Simulation summary

With GGA-PBE, we obtain for FeCoPtNi5 (P4/mmm) (-2.4% uniaxial strain along [110]) a net spin moment of 1.01 μB per atom.
Calculations on WRuO4 (P-6m2, no. 187) with r2SCAN+D3(BJ)-ATM yield a net spin moment of 0.29 μB per atom.
Calculations on TiV2NbO8 (C2/m, no. 12) with GGA-PBEsol yield a net spin moment of 0.25 μB per atom.
Calculations on InCo3BiS2 (R-3m, no. 166) with GGA-PBE yield a net spin moment of 0.12 μB per atom.
With r²SCAN, we obtain for Sc2RuFeO6 (C2/m, no. 12) a net spin moment of 0.58 μB per atom.
Calculations on MnFeNi (I4mm, no. 107) with GGA-PBEsol (remark: not the ground state) yield a net spin moment of 1.25 μB per atom.
Calculations on CoPd (Pm, no. 6) (+6.75% [001]/[010] shear strain) with GGA-PBE yield a net spin moment of 1.07 μB per atom. When unstrained CoPd (alloy, Fm-3m) is measured, the saturation moment per atom is 1.165 μB (magnetic induction).
Calculations on Co6Cu (R-3m, no. 166) (-1% (0001) biaxial strain) with GGA-PBEsol yield a net spin moment of 1.35 μB per atom.
Calculations on MoReTe4 (P-6m2, no. 187) with rev-vdW-DF2 yield a net spin moment of 0.06 μB per atom.
Calculations on ZrMo2ReS8 (P3m1, no. 156) with LDA yield a net spin moment of 0.02 μB per atom.
Calculations on Fe3Ge (Pm-3m) with r²SCAN yield a net spin moment of 1.96 μB per atom. Experimentally, it has a saturation moment per atom of 1.65 μB (cubic).
With WC, we obtain for a sheet of CoBr2 (uniaxial strain εxx = +0.8%, x ∥ shortest lattice vector) a net spin moment of 0.98 μB per atom.
Calculations on Zr2VIn2 (P4/mbm, no. 127) with GGA-PBE yield a net spin moment of 0.00 μB per atom.
With LDA, we obtain for MoO2 (I41/amd) (remark: doubtful: the run may have ended in a false, metastable or unconverged electronic or spin state) a net spin moment of 0.07 μB per atom.
Calculations on LuAg2FeO4 (C2/m) with r²SCAN yield a net spin moment of 0.63 μB per atom.
Calculations on MnWSb2 (P-3m1, no. 164) (under an applied pressure of 1.5 GPa) with GGA-PBE yield a net spin moment of 0.44 μB per atom.